Simulation summary

c-boron phosphide, -4.5% biaxial strain parallel to (111), zero out-of-plane strain
functional: PBE0
theoretical lowest direct bandgap: 4.436 eV
observed: BP (F-43m): smallest direct gap 4.25 eV (film, photo- and electroreflectance)

diyttrium carbide (R-3m, No. 166), -3% biaxial strain parallel to (0001), zero out-of-plane strain
functional: PBEsol
basal-plane ρλ: 13.90 10⁻¹⁶ Ω m²
ρλ along the c-axis: 27.60 10⁻¹⁶ Ω m²
strain energy: 25.72 meV atom⁻¹
average in-plane stress (tensile positive): -6.516 GPa

BeTe (F-43m), at 4 GPa
functional: PBE
theoretical bandgap energy: 1.81 eV
observed: BeTe (F-43m) at ambient pressure: band gap 2.8 eV

TaRu2Al (P4/mmm)
functional: PBEsol
basal-plane ρλ: 55.13 10⁻¹⁶ Ω m²
ρλ along the c-axis: 25.12 10⁻¹⁶ Ω m²
ν_H: 0.274
longitudinal wave velocity of the polycrystalline aggregate: 6.080 km/s
transverse wave speed c_T in a polycrystalline solid: 3.390 km/s
Debye temperature from elastic constants: 462.6 K